First-principles data

| formula | symmetry | case | measured | theory | remark | result |
|---|---|---|---|---|---|---|
| Pd1 Pt1 Se4 | P2₁/c | -0.8% uniaxial strain along [001] | - | DFT-PBEsol | - | a-axis length 7.818 angstrom; b lattice parameter 5.737 angstrom; unit-cell parameter c 5.817 angstrom; density 7.860 g cm⁻³; average distance from each atom to its closest neighbor 2.415 angstrom; shortest Se–neighbor distance in the first coordination shell 2.395 angstrom |
| barium hydride iodide | P4/nmm | - | a = 4.83 Å (tP6), density = 4.8 g/cm³ (PbClF type, 298 K) | DFT (LDA) | - | a-axis length 4.625 angstrom; unit-cell parameter c 7.395 angstrom; density 5.569 g cm⁻³; average distance from each atom to its closest neighbor 2.901 angstrom; shortest H–neighbor distance in the first coordination shell 2.645 angstrom; distance from hydrogen to the furthest atom in its first coordination sphere 2.645 angstrom |
| Ge1 N4 Si2 | Pm | -0.8% biaxial strain in the (001) plane | - | DFT-PBE | - | a-axis length 7.740 angstrom; b lattice parameter 2.962 angstrom; unit-cell parameter c 7.835 angstrom; density 3.926 g cm⁻³; average distance from each atom to its closest neighbor 1.759 angstrom; shortest Si–neighbor distance in the first coordination shell 1.726 angstrom |
| olivine-type lithium manganese arsenate | - | +0.5% uniaxial strain along [001] | - | DFT-PBE | not the ground state | a-axis length 10.81 angstrom; b lattice parameter 6.216 angstrom; unit-cell parameter c 4.999 angstrom; density 3.969 g cm⁻³; average distance from each atom to its closest neighbor 1.845 angstrom; shortest As–neighbor distance in the first coordination shell 1.701 angstrom |
| Sc2In3AlN6 | Amm2 | -1.5% uniaxial strain along [010] | - | DFT-PBEsol | - | a-axis length 4.547 angstrom; b lattice parameter 4.484 angstrom; unit-cell parameter c 13.50 angstrom; density 6.581 g cm⁻³; average distance from each atom to its closest neighbor 2.170 angstrom; shortest In–neighbor distance in the first coordination shell 2.242 angstrom |
| Hg1 O6 Sn2 Zn1 | R3 | - | - | DFT-PBE | - | a-axis length 5.523 angstrom; unit-cell parameter c 14.70 angstrom; density 7.687 g cm⁻³; average distance from each atom to its closest neighbor 2.098 angstrom; shortest O–neighbor distance in the first coordination shell 2.076 angstrom; distance from oxygen to the furthest atom in its first coordination sphere 2.357 angstrom |
| B2 TiRu | - | at 4.5 GPa | TiRu (CsCl type, Pm-3m) at ambient pressure: a = 3.06 Å | DFT-PBE | - | a-axis length 3.060 angstrom; density 8.633 g cm⁻³; average distance from each atom to its closest neighbor 2.650 angstrom; shortest Ru–neighbor distance in the first coordination shell 2.650 angstrom; distance from ruthenium to the furthest atom in its first coordination sphere 2.650 angstrom; volume change -2.008 % |
| Ba3 O8 Ti3 | C2/m | - | - | DFT-PBE | - | a-axis length 10.09 angstrom; b lattice parameter 5.682 angstrom; unit-cell parameter c 7.030 angstrom; density 5.636 g cm⁻³; average distance from each atom to its closest neighbor 2.153 angstrom; β angle of the conventional unit cell 91.85 degrees |
| Hf2 In1 Li1 O6 | R3 | -2% uniaxial strain along [0001] | - | DFT-PBEsol | - | a-axis length 5.396 angstrom; unit-cell parameter c 14.15 angstrom; density 8.026 g cm⁻³; average distance from each atom to its closest neighbor 2.042 angstrom; shortest O–neighbor distance in the first coordination shell 2.018 angstrom; distance from oxygen to the furthest atom in its first coordination sphere 2.238 angstrom |
| Al1 In1 O6 Sc2 | R3 | +2% biaxial strain in the (0001) plane | - | DFT-r2SCAN | - | a-axis length 5.364 angstrom; unit-cell parameter c 13.63 angstrom; density 4.805 g cm⁻³; average distance from each atom to its closest neighbor 2.003 angstrom; shortest Sc–neighbor distance in the first coordination shell 2.073 angstrom; distance from scandium to the furthest atom in its first coordination sphere 2.211 angstrom |
| Cu1 In1 O1 | C2/c | - | - | DFT-PBEsol | - | a-axis length 6.791 angstrom; unit-cell parameter c 9.976 angstrom; density 6.031 g cm⁻³; average distance from each atom to its closest neighbor 1.993 angstrom; β angle of the conventional unit cell 104.4 degrees |
| TiMoN | I-4m2 | -1% uniaxial strain along [001] | - | DFT-PBEsol | - | a-axis length 4.214 angstrom; unit-cell parameter c 7.871 angstrom; density 7.500 g cm⁻³; average distance from each atom to its closest neighbor 2.055 angstrom; shortest Mo–neighbor distance in the first coordination shell 2.050 angstrom; distance from molybdenum to the furthest atom in its first coordination sphere 2.109 angstrom |
| InGaSeTe | Fmmm | +3.6% uniaxial strain along [100] | - | DFT-PBE | - | a-axis length 6.880 angstrom; b lattice parameter 11.68 angstrom; unit-cell parameter c 11.87 angstrom; density 5.445 g cm⁻³; average distance from each atom to its closest neighbor 2.774 angstrom; shortest Ga–neighbor distance in the first coordination shell 2.480 angstrom |
| ordered Fe₂Sb₀.₅As₀.₅ | P4mm | -1.2% biaxial strain in the (110) plane | - | DFT-PBEsol | - | a-axis length 3.733 angstrom; unit-cell parameter c 5.788 angstrom; density 8.652 g cm⁻³; average distance from each atom to its closest neighbor 2.433 angstrom; shortest Fe–neighbor distance in the first coordination shell 2.403 angstrom; distance from iron to the furthest atom in its first coordination sphere 2.672 angstrom |
| SC16 gallium monoarsenide | Pa-3 | - | GaAs (F-43m): density = 5.3165 g/cm³ (300 K) | DFT (LDA) | - | a-axis length 6.889 angstrom; density 5.876 g cm⁻³; average distance from each atom to its closest neighbor 2.417 angstrom; shortest As–neighbor distance in the first coordination shell 2.417 angstrom; distance from arsenic to the furthest atom in its first coordination sphere 2.483 angstrom |
| Pt3PdGe2Si2 | Pm | +1.6% uniaxial strain along [100] | - | DFT-r2SCAN | - | a-axis length 5.786 angstrom; b lattice parameter 3.606 angstrom; unit-cell parameter c 6.066 angstrom; density 11.72 g cm⁻³; average distance from each atom to its closest neighbor 2.438 angstrom; shortest Pd–neighbor distance in the first coordination shell 2.477 angstrom |
| H1 Ni2 | R-3m | -0.5% uniaxial strain along [0001] | - | DFT-PBE | - | a-axis length 2.566 angstrom; unit-cell parameter c 12.50 angstrom; density 8.276 g cm⁻³; average distance from each atom to its closest neighbor 1.830 angstrom; shortest H–neighbor distance in the first coordination shell 1.830 angstrom; distance from hydrogen to the furthest atom in its first coordination sphere 1.830 angstrom |
| Mg2 Se1 Te3 Zn2 | Fmm2 | - | - | DFT-r2SCAN | - | a-axis length 8.664 angstrom; b lattice parameter 8.724 angstrom; unit-cell parameter c 12.41 angstrom; density 4.541 g cm⁻³; average distance from each atom to its closest neighbor 2.583 angstrom; shortest Zn–neighbor distance in the first coordination shell 2.509 angstrom |
| cubic trihafnium tetranitride | I-43d | +2% biaxial strain in the (111) plane | unstrained Hf3N4 (I-43d): a = 6.702 Å (powder); unstrained Hf3N4 (cubic (c-Hf3N4), I-43d): density = 13.06 g/cm³ | DFT-PBE | - | a-axis length 6.767 angstrom; density 12.69 g cm⁻³; average distance from each atom to its closest neighbor 2.179 angstrom; shortest N–neighbor distance in the first coordination shell 2.174 angstrom; distance from nitrogen to the furthest atom in its first coordination sphere 2.682 angstrom; perpendicular strain ε_⊥ along the (111) normal -1.532 % |
| Se6 Sn2 Ti1 | - | atomically thin sheet, -1.5% uniaxial strain along a shortest lattice vector | - | DFT-PBE | - | a-axis length 3.659 angstrom; b lattice parameter 20.10 angstrom; average distance from each atom to its closest neighbor 2.639 angstrom; height difference Δz between the highest and lowest atoms 3.265 angstrom; shortest Sn–neighbor distance in the first coordination shell 2.692 angstrom; distance from tin to the furthest atom in its first coordination sphere 2.781 angstrom |
| Cd1 Hg1 S1 Te1 | R3m | -1.5% biaxial strain in the (10-10) plane | - | DFT-PBEsol | - | a-axis length 4.397 angstrom; unit-cell parameter c 21.14 angstrom; density 6.761 g cm⁻³; average distance from each atom to its closest neighbor 2.600 angstrom; shortest Te–neighbor distance in the first coordination shell 2.745 angstrom; distance from tellurium to the furthest atom in its first coordination sphere 2.793 angstrom |
| ordered Si₀.₅Ge₀.₂₅Sn₀.₂₅ | Pmma | - | - | DFT (LDA) | - | a-axis length 4.001 angstrom; b lattice parameter 4.056 angstrom; unit-cell parameter c 11.51 angstrom; density 4.399 g cm⁻³; average distance from each atom to its closest neighbor 2.438 angstrom; shortest Si–neighbor distance in the first coordination shell 2.384 angstrom |
| ordered Ge₀.₈₇₅Si₀.₁₂₅ | P3m1 | +1% biaxial strain in the (0001) plane | - | DFT-PBE | - | a-axis length 4.084 angstrom; unit-cell parameter c 13.21 angstrom; density 4.669 g cm⁻³; average distance from each atom to its closest neighbor 2.477 angstrom; shortest Ge–neighbor distance in the first coordination shell 2.427 angstrom; distance from germanium to the furthest atom in its first coordination sphere 2.518 angstrom |
| lithium metaborate | I-42d | - | a = 4.196, c = 6.511 Å (X-ray diffraction); LiBO2 (P21/c): density = 2.18 g/cm³ | DFT-PBEsol | - | a-axis length 4.192 angstrom; unit-cell parameter c 6.531 angstrom; density 2.879 g cm⁻³; average distance from each atom to its closest neighbor 1.602 angstrom; shortest O–neighbor distance in the first coordination shell 1.486 angstrom; distance from oxygen to the furthest atom in its first coordination sphere 1.486 angstrom |